First-principles data

## antifluorite Li2Te
PBEsol results
remark: without LO-TO splitting
highest optical phonon frequency at Γ: 307 1/cm

## 3C-SiC in F-43m
PBE results
mean atomic volume: 11 Å^3/atom
experiment: volume = 10.35 Å³/atom (diffraction)

## c-BN, under 20 GPa
PET-OMAD-S (machine-learned potential) results
mean atomic volume: 6 Å^3/atom
experiment: BN (F-43m) at ambient pressure: volume = 5.91 Å³/atom (diffraction)

## RuMo in P-3m1, trigonal
PBEsol results
ΔE_f: 0.1 eV per atom